Computed values

| formula | space group | measured | functional | incompressibility [GPa] |
|---|---|---|---|---|
| Ga4As3P | P-43m | - | DFT-r2SCAN | 78 |
| V4GaC2As | P-6m2, #187 | - | DFT-PBEsol | 201 |
| Fe2CoPt2Ni | P4mm | - | MACE-MPA-0 (machine-learned potential) | 216 |
| MnGe | P6/mmm | MnGe (cubic B20, P213): bulk modulus = 106 GPa (powder, neutron diffraction under pressure) | DFT-PBEsol | 140 |